According to r2SCAN, Zn2MnPd2O8 (C2/m, #12) has a net magnetic moment μ of 0.00 μB/atom.
At the r2SCAN+rVV10 level, Tl4SnSe4 (P2_1/c, #14) shows a net magnetic moment μ of 0.00 μB/atom.
At the r2SCAN0 level, CaB2O4 (Pbcn) shows a net magnetic moment μ of 0.00 μB/atom.
At the r2SCAN level, SrYPd (P21/c) shows a net magnetic moment μ of 0.10 μB/atom.
At the r2SCAN+U level, ZnFeSn2O6 (P1, #1) (remark: the magnetic order is undecided) shows a net magnetic moment μ of 0.00 μB/atom.
At the r2SCAN level, In3AlN4 (Cm, #8) shows a net magnetic moment μ of 0.00 μB/atom.
At the r2SCAN level, VCrB2 (Amm2, #38) shows a net magnetic moment μ of 0.00 μB/atom.
At the HSE06+D3 level, DyOF (R-3m, #166) (remark: 4f moments left out) shows a net magnetic moment μ of 0.00 μB/atom.
At the r2SCAN level, SrAl2Si2 (P-3m1) shows a net magnetic moment μ of 0.00 μB/atom.
According to r2SCAN+U, LiNi4O8 (C2/m, #12) (remark: the magnetic order is undecided) has a net magnetic moment μ of 0.08 μB/atom.
According to r2SCAN, GdFe2Ge2 (I4/mmm, #139) (remark: the magnetic order is undecided) has a net magnetic moment μ of 2.47 μB/atom.
At the r2SCAN+U level, MnV2O5 (Cmcm, #63) shows a net magnetic moment μ of 0.00 μB/atom.
At the r2SCAN level, Ag3FeV2O8 (C2/c) shows a net magnetic moment μ of 0.00 μB/atom.
According to r2SCAN, LaMoO4 (C2/c, #15) has a net magnetic moment μ of 0.00 μB/atom.
According to r2SCAN, La3Pd5 (Cmcm, #63) has a net magnetic moment μ of 0.00 μB/atom.
According to r2SCANh, Y2ZnO4 (C2/m, #12) has a net magnetic moment μ of 0.00 μB/atom.
According to HSE06, cubic Rb2GeF6 has a net magnetic moment μ of 0.00 μB/atom.
According to r2SCAN, CoNbO4 (C2/m, #12) has a net magnetic moment μ of 0.00 μB/atom.
According to r2SCAN+rVV10, Sc2TaCo3 (Cmmm, #65) has a net magnetic moment μ of 0.36 μB/atom.
At the r2SCANh level, SrCa3La2Bi2O12 (P1, #1) shows a net magnetic moment μ of 0.00 μB/atom.
At the r2SCAN level, RbAg3Al2 (P6/mmm, #191) shows a net magnetic moment μ of 0.00 μB/atom.
At the r2SCAN level, L21 Co2TiSi shows a net magnetic moment μ of 0.50 μB/atom. Experiment gives Co2TiSi (Fm-3m) a saturation moment per atom of 0.49 μB (L2_1 Heusler, 5 K, SQUID magnetometry).
At the r2SCAN level, Zr2Ni (I4/mmm, #139) shows a net magnetic moment μ of 0.00 μB/atom.
According to vdW-DF3-opt2, NbSe5 (Cmcm, #63) has a net magnetic moment μ of 0.00 μB/atom.